Simulation summary

Compound; Space group; System; Theory; Remark; Calculated E_gap [eV]; experiment
B2Co3Sc; P6/mmm, hexagonal; +1.5% biaxial strain parallel to (11-20); DFT-PBEsol; -; 0.00; -
AlBiO3; R3m, rhombohedral; -; DFT-r2SCAN; -; 2.98; -
tausonite (O3SrTi); -; -; B3LYP; -; 3.70; band gap = 3.2 eV (bulk)
In2O6SnZn; P-6m2, hexagonal; under 10 GPa; DFT-r2SCAN; -; 0.00; -
ordered PbS0.5Se0.25Te0.25; R3m, rhombohedral; -1% biaxial strain parallel to (0001); DFT-PBEsol; -; 0.40; -
pyrochlore Bi2O7Sn2; Fd-3m, cubic; +4.5% biaxial strain parallel to (001); DFT-PBEsol; -; 2.32; unstrained Bi2O7Sn2 (phase not stated): optical gap = 2.75 eV (Tauc plot, hydrothermal powder, UV-vis diffuse reflectance)
PbMgF4; Pmn21; -; WC; -; 4.43; -
β-CdP2; P43212; -; HSE06@PBE; -; 2.16; band gap = 2.02 eV (single crystal, 293 K)
Hg2MgS2Se; P3m1, trigonal; -; HSEsol; -; 0.68; -
CdO6Pb5; -; two-dimensional structure; HSE06@PBE; -; 3.26; -
ordered In0.625Al0.375P0.875As0.125; Cm, monoclinic; -3% biaxial strain parallel to (001); PBE0@PBE; -; 2.65; -
ordered Sb2Se1.5Te1.5; -; two-dimensional structure, isotropic in-plane strain of -3%; HSE06@PBE; -; 0.55; -
GaSeTeTl; P3m1, trigonal; -2.4% biaxial strain parallel to (0001); PBE+D4; -; 0.00; -
O3Pb2; P2_1/c, monoclinic; +1.2% strain applied along the [100] axis; HSEsol; -; 1.93; -
ordered Sc0.5Ga0.5N; P-3m1, trigonal; -; DFT-HSE06; -; 1.58; -
MnPdPt2; P4mm; -; DFT-PBE; -; 0.00; -
CuO2Zn; P-4m2, tetragonal; -; DFT-PBE; -; 0.00; -
marcasite-type RuAs2; Pnnm; -; RPBE; doubtful: the k-points may have missed a band edge, or a crossing of bands; 0.44; band gap = 0.8 eV
ordered Si0.5Ge2.5N4; Pm, monoclinic; -; DFT-HSE06; -; 4.12; -
ordered Sn0.25Ge0.75O2; P2, monoclinic; +2% strain applied along the [001] axis; GW (G0W0@PBEsol); -; 3.14; -
AlInO3; R32, rhombohedral; -; DFT-PBE; -; 2.57; -
ordered KTa0.5Nb0.5O3; Fm-3m, cubic; -; PBE+U; -; 1.67; KTa0.5Nb0.5O3 (alloy): band gap = 3.6 eV
rocksalt FNa; -; -; GW (G0W0@PBE); -; 10.41; band gap = 11.0 eV
Hg2SeTe; R-3m; -; LAK; -; 0.00; -